Computed values

Experiment gives IrV (P4/mmm) a volume of 14.00 Å³/atom (diffraction). According to optB88-vdW, tetragonal IrV has an atomic volume of 13.9 Å³/atom.

According to DFT-LDA, In₈NiPd₃ (space group Pm3̄m) has an atomic volume of 20.2 Å³/atom.